Simulation summary

[DD-r2SCANH with spin-orbit coupling] BaZnOS in Cmcm, r2SCAN-optimized structure: calculated band gap = 4.09 eV [experiment: optical gap 3.9 eV (give or take 0.3, at an unstated temperature, by diffuse-reflectance spectroscopy)]
[r2SCAN+rVV10] orthorhombic CaCl₂ in Pnnm: lattice constant a = 6.160 Å, lattice constant b = 6.463 Å, lattice constant c = 4.124 Å [experiment: a = 6.24, c = 4.2 Å (on the paper's own axes)]
[HSE] LaCoGe₃ in I4mm: formation energy = -0.50 eV per atom
[BLYP] MnSO₄ in Cmcm (remark: in its own antiferromagnetic order): net magnetic moment = 0.00 μB per atom
[vdW-DF-cx] orthorhombic Al₂W₃O₁₂: formation energy = -2.45 eV per atom
[HSE06, corrected for spin-orbit coupling] Cs₂HgSe₂ in Pbam: calculated band gap = 2.69 eV [experiment: optical gap 3.0 eV (at an unstated temperature, by diffuse reflectance, on a powder)]
[RPBE] MnGeO3 in Pbca: lattice constant a = 5.624 Å, lattice constant b = 19.757 Å, lattice constant c = 9.644 Å [experiment: a = 5.437, b = 19.245, c = 9.228 Å (diffraction, on the paper's own axes)]
[SCAN] B2 HfRu in Pm-3m: formation energy = -0.93 eV per atom [experiment: formation enthalpy -183.6 kJ/mol (calorimetry)]
[MACE-MPA-0 (a learned potential that was trained on PBE), at its own relaxed structure and not DFT's] NaCl-type CaSe: formation energy = -2.04 eV per atom [experiment: formation enthalpy -368.2 kJ/mol, or -1.908 eV/atom (single crystal, 298 K)]
[B3LYP] zinc-blende InAs in F-43m: lattice constant a = 6.210 Å [experiment: a = 6.04 Å (cubic)]
[r2SCANh] Na2ZnGe2Se6 in I4/mcm: calculated least direct gap = 2.51 eV
[optB88-vdW] orpiment (As₂S₃): formation energy = -0.17 eV per atom [experiment: formation enthalpy -88.7 kJ/mol (orpiment, single crystal, 298 K)]